HSE predicts that BiSrO$_{2}$Cl (Cmcm) has a calculated direct gap E$_{g}$^dir of 4.64 eV. As measured, it has a band gap of 3.5 eV (powder). HSE gives VCsB$_{2}$O$_{6}$ (Cc) a calculated direct gap E$_{g}$^dir of 4.14 eV. r²SCAN gives Pt$_{3}$Zn$_{2}$O$_{8}$ (C2/m) a calculated direct gap E$_{g}$^dir of 1.36 eV. r²SCAN predicts that BeNa$_{24}$Te$_{7}$F$_{12}$ (P3m1) has a calculated direct gap E$_{g}$^dir of 3.20 eV. r²SCAN predicts that CdPbP$_{2}$Se$_{6}$ (P$\bar{1}$) has a calculated direct gap E$_{g}$^dir of 2.27 eV. HSE gives pyrochlore Y$_{2}$Ge$_{2}$O$_{7}$ a calculated direct gap E$_{g}$^dir of 5.39 eV and a calculated density of 5.97 g/cm³. r2SCAN+rVV10 predicts that AgBi2S3Br (P21/m) has a calculated direct gap E$_{g}$^dir of 1.56 eV. HSE gives Ba7Be2O6Te3 (R-3m) a calculated direct gap E$_{g}$^dir of 3.47 eV. HSE06+D3 gives KH (Pm$\bar{3}$m) a calculated direct gap E$_{g}$^dir of 4.65 eV, a calculated density of 1.89 g/cm³ and a decomposition energy (negative if stable) of 40 meV atom⁻¹. Measurements on KH (Fm-3m) find a density of 1.43 g/cm³ (298 K). HSE predicts that BiSbS2I2 (Pmn21) has a calculated direct gap E$_{g}$^dir of 2.36 eV. HSE predicts that Zn$_{3}$Li$_{3}$PS$_{3}$ (Cmc2$_{1}$) has a calculated direct gap E$_{g}$^dir of 2.68 eV, a calculated density of 3.26 g/cm³ and a decomposition energy (negative if stable) of 106 meV atom⁻¹. HSE predicts that Li2ZnMo2N4 (P3m1) has a calculated direct gap E$_{g}$^dir of 0.98 eV. HSE predicts that RbGeBr$_{3}$ (R3m) has a calculated direct gap E$_{g}$^dir of 1.03 eV. HSE gives WSe$_{2}$ (P$\bar{6}$m2) a calculated direct gap E$_{g}$^dir of 2.00 eV. When WSe2 (P63/mmc) is measured, the smallest direct gap is 1.62 eV (spectroscopic ellipsometry). HSE predicts that ZnGa2Te4 (I-42m) has a calculated direct gap E$_{g}$^dir of 1.32 eV. In experiments on ZnGa2Te4 (defect chalcopyrite, I-4), the band gap is 1.35 eV (298 K, structure uncertain). r2SCAN+rVV10 gives CsPO$_{3}$ (P2$_{1}$/c) a calculated direct gap E$_{g}$^dir of 5.66 eV. r²SCAN gives ZrBaTeO$_{6}$ (P312) a calculated direct gap E$_{g}$^dir of 3.27 eV. HSE gives Mo2B2TeSe5 (P3m1) a calculated direct gap E$_{g}$^dir of 1.57 eV. HSE predicts that α′-CaB$_{2}$H$_{8}$ has a calculated direct gap E$_{g}$^dir of 6.62 eV. HSE gives Ba2SrCl6 (P-62m) a calculated direct gap E$_{g}$^dir of 5.66 eV. HSE gives Ca$_{3}$SiO (P6$_{3}$/mmc) a calculated direct gap E$_{g}$^dir of 0.95 eV, a calculated density of 2.60 g/cm³ and a decomposition energy (negative if stable) of 23 meV atom⁻¹. In experiments on Ca3SiO (Pnma), the band gap is 0.87 eV (powder, diffuse reflectance). HSE06+D3 predicts that Ga$_{3}$MgLiAs$_{4}$ (P$\bar{4}$3m) has a calculated direct gap E$_{g}$^dir of 1.33 eV and a calculated density of 4.74 g/cm³. HSE06+D3 predicts that Mg$_{2}$LaI$_{7}$ (C2/m) has a calculated direct gap E$_{g}$^dir of 2.81 eV, a bandgap calculated with spin–orbit coupling (SOC) of 2.28 eV, a calculated density of 5.19 g/cm³ and a decomposition energy (negative if stable) of 14 meV atom⁻¹. HSE gives ZnBa$_{2}$S$_{3}$ (Pnma) a calculated direct gap E$_{g}$^dir of 2.94 eV. In the lab, ZnBa2S3 (Pnma) shows a band gap of 3.18 eV (powder, optical absorption spectrum). HSE gives ZnAuNb (F$\bar{4}$3m) a calculated direct gap E$_{g}$^dir of 0.17 eV and a calculated density of 10.47 g/cm³. r2SCAN+rVV10 predicts that SbAsO3 (Pnma) (no spin) has a calculated direct gap E$_{g}$^dir of 3.00 eV. HSE predicts that CaSbI$_{2}$ (P$\bar{3}$m1) has a calculated direct gap E$_{g}$^dir of 1.24 eV. HSE predicts that Li$_{7}$SbS$_{6}$ (R3) has a calculated direct gap E$_{g}$^dir of 1.81 eV. HSE gives LiF (I4$_{1}$md) a calculated direct gap E$_{g}$^dir of 8.53 eV. Experiment gives LiF (Fm-3m) a band gap of 14.0 eV. HSE predicts that Ba2ZnCl6 (Fm-3m) has a calculated direct gap E$_{g}$^dir of 5.13 eV. HSE predicts that SbIF2 (Cm) has a calculated direct gap E$_{g}$^dir of 3.54 eV. HSE gives CaSr$_{2}$Cl$_{6}$ (P$\bar{6}$2m) a calculated direct gap E$_{g}$^dir of 5.89 eV.